{"compound": "rhombohedral zinc hexafluorozirconate", "space_group": "R-3", "system": "[0001] axis strained uniaxially by +0.8%", "method": "PET-OMAD-S (machine-learned potential)", "strain energy [meV/atom]": 0.135, "longitudinal stress in uniaxial tension (+) or compression (−) [GPa]": 0.327}
{"compound": "orthorhombic Cu3SrBaO5", "space_group": "Amm2", "system": "under biaxial strain of -3% in the (001) plane, other dimensions fixed", "method": "r²SCAN", "⟨dNN⟩ [angstrom]": 2.032, "shortest O–neighbor distance in the first coordination shell [angstrom]": 1.854, "longest O bond length in the first coordination shell [angstrom]": 2.003}
{"compound": "monoclinic SnIrSe4", "space_group": "C2/m", "method": "vdW-DF3-opt2", "N(E) within ~0.2 eV of EF [states/eV per atom]": 0.664}
{"compound": "L12 Pd3Cr", "method": "PET-OMat-S (machine-learned potential)", "volume [Å³/atom]": 15}
{"compound": "triclinic Sn3Zn4GeN8", "space_group": "P1", "method": "HSE12s", "remark": "without LO-TO splitting", "ω_max(Γ) [1/cm]": 752}
{"compound": "monoclinic Zr3HfB4", "space_group": "Cm", "method": "r2SCAN+SOC", "volume [Å³/atom]": 13}
{"compound": "Ge2Si3", "space_group": "R3m", "method": "AM05", "calculated band gap Eg [eV]": 0.5}
{"compound": "trigonal AlGa4ScP6", "space_group": "P3m1", "method": "HISS", "volume [Å³/atom]": 21}
{"compound": "rhombohedral Ag3Na3As2", "space_group": "R-3m", "method": "r²SCAN", "volume [Å³/atom]": 23}
{"compound": "tetragonal InScY2N4", "space_group": "P4mm", "system": "(001) plane strained biaxially by -1%", "method": "r²SCAN", "volume [Å³/atom]": 13}
{"compound": "orthorhombic WY2N4", "space_group": "Fddd", "method": "r²SCAN", "remark": "without LO-TO splitting", "ω_max(Γ) [1/cm]": 938}
{"compound": "monoclinic Ga3TeSe2", "space_group": "Cm", "system": "(001) plane strained biaxially by -0.5%", "method": "r2SCAN+D4", "calculated direct band gap [eV]": 1.200}
{"compound": "orthorhombic TiPtGeSi", "space_group": "Pmn2_1", "method": "MACE-MPA-0 (machine-learned potential)", "volume [Å³/atom]": 16}
{"compound": "monoclinic AlGaIn2As3P", "space_group": "Cm", "system": "under biaxial strain of +2% in the (001) plane, other dimensions fixed", "method": "DD-RSH-CAM", "calculated direct band gap [eV]": 1.054}
{"compound": "RbCa2BO3Br2", "space_group": "R32", "method": "SevenNet-l3i5 (machine-learned potential)", "volume [Å³/atom]": 31}
{"compound": "rhombohedral MoWTaP3", "space_group": "R3", "method": "HSE06", "remark": "doubtful: it includes the strain energy of another functional's geometry", "E_f [eV/atom]": -0.7}
{"compound": "orthorhombic vanadium", "space_group": "Fddd", "method": "OFR2", "N(E) within ~0.2 eV of EF [states/eV per atom]": 1.300, "mean Fermi velocity ⟨vF⟩ [10⁵ m/s]": 3.862}
{"compound": "cubic Al2PtTi", "space_group": "Fm-3m", "method": "HISS", "net spin moment [μB per atom]": 0.6}
{"compound": "tetragonal TlMgCsF4", "space_group": "I4mm", "method": "PBEsol", "hole effective mass mh* harmonically averaged over directions [m₀]": 1.214, "polycrystalline shear modulus in the Voigt-Reuss-Hill approximation [GPa]": 12.65, "E_Hill [GPa]": 33.74, "stiffness matrix element C11 [GPa]": 74.73, "stiffness matrix element C12 [GPa]": 30.25}
{"compound": "cubic ZnCu2Zr", "space_group": "Fm-3m", "measured": "volume 14.75 Å³/atom (diffraction)", "method": "PBEsol+SOC", "volume [Å³/atom]": 14}
{"compound": "HgMg3Se3Te", "space_group": "P3m1", "system": "+2.4% biaxial strain in the (11-20) plane", "method": "HSE06", "calculated band gap Eg [eV]": 1.0}
{"compound": "monoclinic GaInSc2N4", "space_group": "P2/m", "system": "(001) plane strained biaxially by +0.8%", "method": "PET-OMAD-S+D3(BJ) (machine-learned potential)", "strain energy [meV/atom]": 1.934, "mean in-plane stress (negative in compression) [GPa]": 3.516}
{"compound": "tetragonal In2Rh3Ti", "space_group": "P4/mmm", "method": "r²SCAN", "N(E) within ~0.2 eV of EF [states/eV per atom]": 0.439, "unscreened plasma energy averaged over polarisation directions [eV]": 3.790, "ωp (basal plane) [eV]": 2.929, "Drude plasma frequency for light polarized along c [eV]": 5.093, "direction-averaged ρλ [10⁻¹⁶ Ω m²]": 17.20, "product of resistivity and electron mean free path in the ab plane [10⁻¹⁶ Ω m²]": 26.06}
{"compound": "tetragonal GaLuY2O", "space_group": "P4/mmm", "system": "external pressure of 15 GPa", "method": "MACE-MPA-0 (machine-learned potential)", "volume [Å³/atom]": 18}
{"compound": "tetragonal Ni2YMg2", "space_group": "I4/mmm", "method": "PBEsol", "volume [Å³/atom]": 18}
{"compound": "Ti2Ge", "space_group": "I4/mmm", "method": "r²SCAN", "phonon-induced electrical resistivity parallel to the basal plane at 300 K [μΩ·cm]": 44.95, "ρc (phonon-limited, 300 K) [μΩ·cm]": 55.85, "λe-ph": 0.829, "mean free path of electrons at 300 K [nm]": 2.664}
{"compound": "monoclinic SbGa3Se4Te2", "space_group": "Cm", "method": "PBEsol", "remark": "without LO-TO splitting", "ω_max(Γ) [1/cm]": 262}
{"compound": "NaLiMg2I6", "space_group": "Cm", "method": "PET-MAD-S 1.6 (machine-learned potential)", "minimum optical phonon frequency ω_min at the Γ point (imaginary modes negative) [1/cm]": 27.79}
{"compound": "trigonal Th2As2Se", "space_group": "P-3m1", "method": "PBEsol", "polycrystalline shear modulus in the Voigt-Reuss-Hill approximation [GPa]": 18.81, "E_Hill [GPa]": 52.62, "stiffness matrix element C11 [GPa]": 107.2, "stiffness matrix element C12 [GPa]": 75.97, "stiffness matrix element C13 [GPa]": 73.86, "stiffness matrix element C33 [GPa]": 120.9}
{"compound": "monoclinic V4Ta2N3", "space_group": "C2/m", "method": "LDA", "N(E) within ~0.4 eV of EF [states/eV per atom]": 0.586}
{"compound": "tetragonal silver bismuth tungstate", "space_group": "I-4", "method": "r²SCAN", "calculated band gap Eg [eV]": 2.8}
{"compound": "tetragonal GaNbSc2C", "space_group": "P4/mmm", "method": "BEEF-vdW", "calculated band gap Eg [eV]": 0.0}